At the HSEsol level, a neutral Si-on-Mg antisite in MgZnSiO4 (space group Imma) (28-atom cell) shows a theoretical maximum gap around the Fermi energy of 2.253 eV and a theoretical gap between the highest occupied and lowest unoccupied levels of 1.963 eV.
At the hybrid DFT (HSE06) level, a sheet of SnSSe shows a theoretical maximum gap around the Fermi energy of 1.665 eV and a theoretical gap between the highest occupied and lowest unoccupied levels of 1.665 eV.
According to DFT (PBE), CaF2 (space group Pnma) has a theoretical maximum gap around the Fermi energy of 7.892 eV and a theoretical gap between the highest occupied and lowest unoccupied levels of 7.892 eV. In experiments on CaF2 (Fm-3m), the band gap is 12.5 eV.
At the DFT (PBEsol) level, w-BAs shows a theoretical maximum gap around the Fermi energy of 1.014 eV and a theoretical gap between the highest occupied and lowest unoccupied levels of 1.014 eV. In experiments on BAs (cubic (zinc blende), F-43m), the band gap is 1.82 eV (single crystal, 300 K, UV-visible absorption).
According to HSEsol, Sc3AlO6 (space group R3) has a theoretical maximum gap around the Fermi energy of 6.247 eV and a theoretical gap between the highest occupied and lowest unoccupied levels of 6.247 eV.
According to PBE0, wurtzite MgTe (space group P63mc) has a theoretical maximum gap around the Fermi energy of 4.030 eV and a theoretical gap between the highest occupied and lowest unoccupied levels of 4.030 eV. Experimentally, it has a band gap of 3.49 eV (β, wurtzite, direct).
At the DFT (PBE) level, the Sb(Se) defect (next to 4 Mg) in MgZnSe₂ (space group P3m1) (1-in-16 replacement) (remark: doubtful: the moment doesn't fit the electron count, so bands are partly filled on this k-mesh) shows a theoretical maximum gap around the Fermi energy of 0.540 eV and a theoretical gap between the highest occupied and lowest unoccupied levels of 0.000 eV.
At the LAK level, the Hf(In) defect (site 1 of 2) in defect chalcopyrite ZnIn₂Se₄ (25% Hf-doped, under -1% (001) epitaxial strain) shows a theoretical maximum gap around the Fermi energy of 1.837 eV and a theoretical gap between the highest occupied and lowest unoccupied levels of 0.000 eV. In experiments on undoped ZnIn2Se4 (defect chalcopyrite, I-4), the band gap is 1.82 eV (298 K).